Computed values

When SbSBr (Pnma, no. 62) (structure from r2SCAN with the rVV10 vdW correction) is calculated with G0W0 and the Wannier-Mott model, for the lowest exciton, which may be dark or indirect (remark: estimated for the indirect exciton, with the direct one at 2.72 eV, and with the binding by the Wannier–Mott model), the calculated optical gap is 2.55 eV. When it is measured, the band gap is 2.22 eV (SbSI type).
When FeGa3 (P42/mnm) (on the r2SCAN structure) is calculated with r²SCAN with independent particles and HSE06's gap, where absorption reaches 1 per μm (remark: by direct transitions alone, 0.62 eV above the indirect gap), the calculated optical gap is 1.59 eV.
We ran r²SCAN with independent particles and HSE06's gap, where absorption reaches 1 per μm on lacunar spinel AlV4S8 (F-43m, no. 216) (single point on the HSE06 geometry) and found that its calculated optical gap is 1.39 eV.
When AgAlTe2 (I-42d) (on the r2SCAN+rVV10 structure) is calculated with G0W0 and the Wannier-Mott model, for the lowest exciton, which may be dark or indirect (remark: with the binding by the Wannier–Mott model), the calculated optical gap is 2.29 eV. When it is measured, the band gap is 2.3 eV.
We ran r²SCAN with independent particles and r²SCAN's gap, where absorption reaches 1 per μm on zinc-blende GaP (F-43m) (on the r2SCAN structure) (remark: by direct transitions alone, 0.58 eV above the indirect gap) and found that its calculated optical gap is 2.42 eV. When it is measured, the band gap is 2.26 eV (300 K).
When CaNb2O6 (Pbcn) (on the r2SCAN structure) is calculated with r²SCAN with independent particles and HSE06's gap, where absorption reaches 1 per μm (remark: by direct transitions alone, 0.11 eV above the indirect gap), the calculated optical gap is 5.45 eV.
We ran r²SCAN+rVV10 with independent particles and HSE06's gap, where absorption reaches 1 per μm on α-MoO3 (Pnma) (on the r2SCAN+rVV10 structure) (remark: by direct transitions alone, 1.01 eV above the indirect gap) and found that its calculated optical gap is 4.29 eV. As measured, MoO3 (Pnma) has an optical gap of 3.05 eV.
When YCd4O(BO3)3 (Cm, no. 8) (geometry optimized with r2SCAN) is calculated with r²SCAN with independent particles and HSE06's gap, where absorption reaches 1 per μm (remark: by direct transitions alone, 1.08 eV above the indirect gap), the calculated optical gap is 4.83 eV.